Computed values

Formula	Space group	lab value	Theory	Result
ZrCo2Si2	Pbcm	-	r2SCAN, from the Fermi surface	mean plasma frequency 2.69 eV
CaGeO3 perovskite	Pnma	volume 10.32 Å³/atom (diffraction)	r2SCAN meta-GGA	volume 10 Å³/atom